First-principles data

| crystal | space group | case | theory | remark | result | measured |
|---|---|---|---|---|---|---|
| Zr2InMg | P4/mmm | - | HSE06 hybrid DFT | without LO-TO splitting | highest optical phonon frequency at Γ 234 cm^-1 | - |
| Lu2CrO6 | I-42m, No. 121 | - | PET-MAD-S 1.6 (machine-learned potential) | - | lowest zone-centre optic mode frequency (negative when imaginary) 73.31 cm^-1 | - |
| Ta8CoSi3 | P422, No. 89 | - | SevenNet-l3i5 (machine-learned potential) | - | G_Hill 65.08 GPa; Hill Young's modulus EH 176.9 GPa; largest normal-mode wavenumber at the simulation cell's Brillouin-zone center 431.7 cm^-1; ΔH_mix relative to Ta2Si (I4/mcm) and Ta2Co (I4/mcm) -0.430 meV per atom; Voigt-Reuss-Hill Poisson ratio ν_VRH 0.359; longitudinal acoustic velocity (polycrystalline average) 4.676 km/s | - |
| RbAlAsH | P3m1 | - | evGW@r2SCAN | - | calculated minimum vertical band gap 3.734 eV | - |
| WCo3Cu2 | P4/mmm, No. 123 | - | GGA-PBEsol | - | lattice parameter along the a axis 2.632 Å; unit cell dimension c 9.992 Å; mass density 11.70 g/cm^3; mean nearest-neighbour (NN) spacing 2.480 Å; mean separation ⟨d⟩ between copper and its 8 closest neighbors 2.465 Å | - |
| ScGa4AlN6 | P3m1, No. 156 | - | GGA-PBEsol | - | lowest zone-centre optic mode frequency (negative when imaginary) 66.46 cm^-1; average electronic part of the relative permittivity 5.909; long-wavelength index of refraction (isotropic average) 2.431; birefringence (ne − no) -0.002 | - |
| K2TiH6 | P-62m, No. 189 | - | GGA-PBEsol | - | bulk modulus 41 GPa | - |
| NiAu2Zn3 | P4/mmm, No. 123 | - | SevenNet-0 (machine-learned potential) | doubtful: it relaxed to a cell whose proportions differ from the given one's by over 8% | atomic volume 14.8 Å³/atom | - |
| Ta4GaSi | I422 | on the lattice of Zr4GaSi | GGA-PBEsol | - | electron-phonon resistivity at 300 K 100.8 μΩ cm | - |
| Cu5ZnAl2 | Cmmm, No. 65 | - | GGA-PBEsol | - | lowest zone-centre optic mode frequency (negative when imaginary) 61.55 cm^-1 | - |
| AgTlSe | Pnma | on the lattice of AgTlTe | r2SCAN meta-GGA | doubtful: a control may not isolate what it is meant to, or may not be quite as described | mean nearest-neighbour (NN) spacing 2.925 Å; Se-site bond length averaged over the 4 nearest neighbours 2.917 Å | - |
| TiNbAlC | P-6m2, No. 187 | - | SCAN+rVV10 | - | electronic density of states near the Fermi level (within about 0.2 eV) 0.339 states/eV per atom | - |
| Rh3Hg2Sb | P-3m1, No. 164 | - | SevenNet-l3i5 (machine-learned potential) | - | atomic volume 17.4 Å³/atom | - |
| AlB2-type ScZn2 | - | - | r2SCAN meta-GGA | - | transverse acoustic velocity vT in polycrystalline form 3.268 km/s; Debye temperature from elastic wave velocities 417.7 K | - |
| wurtsalt ZnZrN2 | P3m1, No. 156 | +3% isotropic strain within the (0001) plane | r2SCAN meta-GGA | - | calculated minimum vertical band gap 2.843 eV | - |
| ZrSe2 | R3m | - | vdW-DF2 | - | lowest zone-centre optic mode frequency (negative when imaginary) 47.36 cm^-1 | - |
| AgIrS2 | R3m, No. 160 | at the lattice parameters of KIrS2 | HSE06 hybrid DFT | - | calculated band-gap energy 1.12 eV | - |
| La2NiIr | Cm, No. 8 | - | PBEsol+DMFT | - | calculated band-gap energy 0.00 eV | - |
| In3Al2P2As3 | R3m, No. 160 | - | GGA-PBEsol | - | ΔHf -0.29 eV atom⁻¹ | - |
| IrGe | P213, No. 198 | - | PET-OMAD-S (machine-learned potential) | - | atomic volume 14.3 Å³/atom | IrGe (Pnma): volume = 15.37 Å³/atom (diffraction) |
| AgIn5 | P4/mmm, No. 123 | - | MS2 | - | electronic density of states near the Fermi level (within about 0.2 eV) 0.450 states/eV per atom | - |
| YTiN2 | R-3m | on the lattice of YHfN2 | GGA-PBEsol | - | electronic density of states near the Fermi level (within about 0.2 eV) 0.372 states/eV per atom; avg. Fermi velocity vF 5.197 10⁵ m/s | - |
| Mg4SSe3 | Pm-3m | -0.8% uniaxial strain along [110] | r2SCAN meta-GGA | - | E_strain 0.499 meV per atom; axial stress under uniaxial loading (tensile positive) -0.991 GPa | - |
| Ga3AlP4 | R3m | - | r2SCAN meta-GGA | without LO-TO splitting | highest optical phonon frequency at Γ 455 cm^-1 | - |
| Al5N2PAs2 | Cm, No. 8 | - | DFT-LDA | doubtful: it includes the strain energy of another functional's geometry | ΔHf -0.74 eV atom⁻¹ | - |
| Zr6NiIn2 | P-62m, No. 189 | - | GGA-PBEsol | without LO-TO splitting | highest optical phonon frequency at Γ 209 cm^-1 | - |
| CsKAu2F8 | Imm2, No. 44 | at the lattice parameters of CsRbAu2F8 | HSE06 hybrid DFT | - | calculated band-gap energy 4.86 eV | - |
| HgGa2Se2 | R-3m, No. 166 | - | HSE06 hybrid DFT | - | atomic volume 29.9 Å³/atom | - |
| AlPt2Si2 | C2/m | - | GGA-PBEsol | - | atomic volume 16.0 Å³/atom | - |
| BeS (beryllium sulphide) | P-3m1, No. 164 | - | r2SCAN+D3(BJ) | without LO-TO splitting | highest optical phonon frequency at Γ 600 cm^-1 | - |
| GaP (gallium(III) phosphide) | Fm-3m, No. 225 | at the lattice parameters of InP | HSE12s | - | calculated band-gap energy 0.00 eV | unstrained GaP (phase not stated): band gap = 2.26 eV (near room temperature) |
| orthorhombic platinum silicide | - | -1.5% isotropic strain within the (100) plane | r2SCAN meta-GGA | without LO-TO splitting | highest optical phonon frequency at Γ 419 cm^-1 | - |